{"formula": "Al₃P₂Sb", "sg": "No. 115", "xc": "HSE06 hybrid DFT", "theoretical band gap [eV]": 1.2}
{"formula": "Ta₅Cr", "sg": "No. 12", "case": "+1% [001] uniaxial strain", "xc": "HSE06 hybrid DFT", "theoretical band gap [eV]": 0.0}
{"formula": "La2InFeO6", "sg": "R-3", "xc": "optB88-vdW+SOC", "remark": "not the ground state", "net moment [μB per atom]": 0.5}
{"formula": "Zn₂Si", "sg": "No. 225", "xc": "vdW-DF3-opt1", "lowest optical phonon at the zone centre (negative if imaginary) [cm⁻¹]": 134.6}
{"formula": "Mn₂AlSi", "sg": "No. 107", "xc": "r2SCAN meta-GGA", "remark": "without LO-TO splitting", "top optical phonon [cm⁻¹]": 488}
{"formula": "Y₂InGaN₄", "sg": "No. 38", "xc": "HSE06 hybrid DFT", "theoretical smallest direct gap [eV]": 2.253}
{"formula": "BaCaF2Br2", "sg": "P4mm", "xc": "r2SCAN meta-GGA", "volume [Å³ per atom]": 22}
{"formula": "A15 Ta₃Sn", "case": "-1.5% [111] uniaxial strain", "xc": "PET-OMAD-S (machine-learned potential)", "volume [Å³ per atom]": 18, "expt.": "unstrained Ta3Sn (Pm-3n): volume 18.36 Å³/atom (diffraction)"}
{"formula": "Pt₂IrCu₃", "sg": "No. 123", "xc": "MACE-MPA-0 (machine-learned potential)", "elastic constant C44 [GPa]": 94.91, "Poisson's ratio (Hill average)": 0.345, "longitudinal speed of sound in a polycrystal [km/s]": 4.155, "transverse speed of sound in a polycrystal [km/s]": 2.021, "elastic Debye temperature [K]": 282.9}
{"formula": "K₂YBiTe₄", "sg": "No. 10", "xc": "mBJ", "theoretical band gap [eV]": 2.0}
{"formula": "HfNb₅Pd₂", "sg": "No. 71", "case": "ε_biax = +1% in the (100) plane", "xc": "r2SCAN meta-GGA", "remark": "without LO-TO splitting", "top optical phonon [cm⁻¹]": 218}
{"formula": "Ga2AlN3", "sg": "I-4m2", "case": "+1.6% uniaxial strain along [110]", "xc": "WC", "volume [Å³ per atom]": 11}